LDA run on zinc blende HgTe, point defect Sb_Hg, 1 in 16 (remark: doubtful: it includes the strain energy of another functional's geometry) finished: substitution energy = 1.49 eV
BLYP run on antiperovskite Co3PdN finished: density of states within about 0.4 eV of the Fermi level = 1.133 states/eV per atom, spin polarisation near the Fermi level = -61.58 %, largest spin moment on one atom = 1.547 μB; vs experimental value: Co3PdN (Pm-3m): ordered moment = 1.2 μB (film, for Co, magnetometry)